r²SCAN run on B2 Mg1 Os1 in Pnma, no. 62 finished: V/N = 11.0 Å³/atom
r²SCAN+rVV10 run on InHf2ZrS6 in P-31m finished: V/N = 25.9 Å³/atom
r²SCAN run on Ca10As2S7 in C2/m finished: V/N = 24.6 Å³/atom
r²SCAN+rVV10 run on rock salt BaO, no spin finished: V/N = 21.0 Å³/atom
rev-vdW-DF2 run on Ag6 In12 Ir1 Li4 Pd8 Rh1 in F4̄3m, no. 216 finished: V/N = 17.4 Å³/atom
r²SCAN+U run on La23GdCu7AuO48 in P1 finished: V/N = 14.9 Å³/atom
r²SCAN+U run on Cr1 Nb1 O4 in Cmmm, no. 65 finished: V/N = 10.8 Å³/atom
r²SCAN run on In1 K2 Na1 Sb2 in Ibam, no. 72 finished: V/N = 34.6 Å³/atom
r²SCAN run on Ge1 Sc2 Se1 in P6₃/mmc, no. 194 finished: V/N = 21.1 Å³/atom
r²SCAN+U run on Mo1 Na3 O5 in P4/nmm, no. 129 finished: V/N = 15.2 Å³/atom
r²SCAN run on β-Li₃N finished: V/N = 8.4 Å³/atom; vs observed: Li3N (P6/mmm): volume 11.36 Å³/atom (diffraction)
r²SCAN run on β-Mg₂SiO₄ finished: V/N = 9.6 Å³/atom; vs observed: volume 9.62 Å³/atom (diffraction)